First-principles data

1. K2NbRuO6 (#225), neutral H in an interstitial position, 40-atom simulation cell, with respect to the elemental phases: r2SCAN+SOC (remark: doubtful: it includes the strain energy of another functional's geometry) defect formation energy -0.44 eV
2. Pd12SnBiAs2 (P2/m): BLYP computed band gap 0.00 eV
3. Pd3AgS4 (#84), B on the S site, 1/16 substitution: HSE06 (remark: doubtful: it includes the strain energy of another functional's geometry) substitution energy 2.51 eV
4. RhPd, (0001)-oriented film, ~9 Å slab cut parallel to {0001} of the hexagonal parent structure, with Au occupying the outermost Pd sites: PBEsol+SOC computed band gap 0.00 eV
5. Sc6Ru5Ag (#71): PBEsol density of states within about 0.4 eV of the Fermi level 0.619 states/eV per atom, shear modulus (Hill average) 59.71 GPa, Young's modulus (Hill average) 157.6 GPa, Poisson's ratio (Hill average) 0.319, longitudinal speed of sound in a polycrystal 5.484 km/s, transverse speed of sound in a polycrystal 2.825 km/s
6. La5PSe4 (001) surface (#139), t_film = 15.0 Å: r2SCAN+rVV10 work function 2.23 eV
7. MnIr2Al3 (#123): PBEsol elastic constant C13 144.7 GPa, elastic constant C33 273.0 GPa, elastic constant C44 142.9 GPa, largest spin moment on one atom 1.623 μB, Poisson's ratio (Hill average) 0.264, longitudinal speed of sound in a polycrystal 5.690 km/s
8. tetragonal LaVO4 (I41/amd), Ca substituting for La, 1 in 6: HSE06 computed widest gap near the Fermi level 4.350 eV, computed gap between filled and empty levels 0.000 eV, net spin moment of the cell 1 μB; vs lab value: LaVO4 (P21/c): optical gap = 3.4 eV (roughly, from a Tauc plot that assumes an indirect gap, at room temperature, by diffuse reflectance, on a polycrystal)
9. MnAl6 (Cmcm): mBEEF density of states within about 0.4 eV of the Fermi level 0.281 states/eV per atom
10. CdZn3S2Te2 (#156): LDA (remark: doubtful: the gap is so narrow that the bands may be inverted) mean electron mass 0.07 m_e
11. La2Cu3GaGe4 (#115), neutral Ga-on-Ge antisite (site 3 of 3), 30-atom supercell: BEEF-vdW density of states within about 0.4 eV of the Fermi level 0.302 states/eV per atom
12. C2N2H5Cl (Cmc21), sheet, 1 layer: HSE06+D3 mean electron mass 3.10 m_e